First-principles data

PBEsol gives Cs2KCdF6 (space group C2/m) a cell volume per atom of 20 Å^3/atom. r²SCAN gives wurtzite gallium monophosphide (at 1 GPa) a ΔV/V of -1.110 %. r²SCAN predicts that AlH3K3Sb3Sc2 (space group R3, rhombohedral) has an E_f of -0.5 eV/atom. PET-OMat-S (machine-learned potential) predicts that MgO2Zn (space group P4/mmm, tetragonal) has a Γ-point frequency of the computational cell's topmost phonon branch of 526.9 cm⁻¹. AM05 predicts that ditantalum pentoxide (space group Pmmn, orthorhombic) (-3% biaxial strain in (001), no Poisson relaxation) has a computed band gap of 2.6 eV. Experimentally, unstrained Ta2O5 (Amm2) has a band gap of 4.0 eV (powder, diffuse reflectance). HSE06+D3(BJ) predicts that HfS4Sn (space group P3m1, trigonal) (+1.5% biaxial strain in (0001), no Poisson relaxation) has a computed band gap of 2.0 eV. HSE06 gives C2Sc2W (space group C2/c, monoclinic) a cell volume per atom of 14 Å^3/atom. PET-OMAD-S (machine-learned potential) gives Pb5SSe2Te2 (space group R3m) an E_f of -0.5 eV/atom.